gaudefroyite (Ca4Mn3O3(BO3)3(CO3)): calculated and measured properties

Volume
- expt.: 11.01 Å³/atom (diffraction)
- calculated, r2SCAN+U: 11.06 Å³/atom

Density
- expt.: 3.44 g/cm³ (gaudefroyite, calculated from cell, Mn-deficient composition, X-ray)
- calculated, r2SCAN+U: 3.52 g/cm³